Relaxed structures from a DFT study of Na on Ga's site in GaP (F-43m)

They can include metastable forms and reference structures, such as a clean host or a free molecule. Learned potentials proposed many of the starting structures, and made any amorphous part.

A periodic cell (Ga26NaP27), relaxed in HSE06 with forces of up to 0.10 eV/Å left:
54
Lattice="-8.178 0 8.178 0 8.178 8.178 -8.178 8.178 0" pbc="T T T"
Ga -5.456 2.782 2.723
Ga -2.778 0.118 2.775
Ga -8.153 5.432 2.821
P -4.088 4.136 4.088
P -6.805 6.859 4.098
P -9.529 9.592 4.105
Ga -5.401 0.119 5.401
Ga -8.212 2.696 5.518
Ga -2.722 2.784 5.456
Ga -10.893 5.462 5.463
Ga -5.466 5.478 5.463
Ga -8.185 8.203 5.459
P -6.818 4.098 6.818
P -9.537 6.834 6.819
P -4.1 6.86 6.802
P -12.25 9.591 6.828
P -6.814 9.577 6.812
P -9.53 12.321 6.824
Ga -10.839 2.695 8.143
Ga -2.817 5.439 8.149
Ga -5.512 2.702 8.209
Ga -13.537 5.434 8.206
Ga -8.179 5.457 8.179
Ga -10.896 8.202 8.173
Ga -5.46 8.204 8.181
Ga -8.179 10.933 8.178
Na -8.172 15.809 8.185
P -9.539 4.096 9.539
P -6.817 6.834 9.536
P -15.036 9.504 9.498
P -9.543 9.576 9.544
P -4.106 9.592 9.528
P -12.305 12.245 9.54
P -6.825 12.319 9.531
P -12.258 6.859 9.553
P -9.849 14.752 9.852
Ga -8.146 2.701 10.843
Ga -10.89 5.48 10.891
Ga -5.463 5.466 10.894
Ga -8.172 8.201 10.894
Ga -13.655 8.265 10.88
Ga -10.915 10.923 10.918
P -14.994 12.244 12.228
P -9.553 6.862 12.258
P -12.265 9.546 12.268
P -6.828 9.59 12.251
P -9.536 12.24 12.311
P -12.266 15.002 12.268
Ga -8.204 5.439 13.536
Ga -13.616 10.922 13.618
Ga -10.876 8.268 13.659
P -14.682 14.753 14.685
P -9.488 9.494 15.044
P -12.225 12.241 14.997
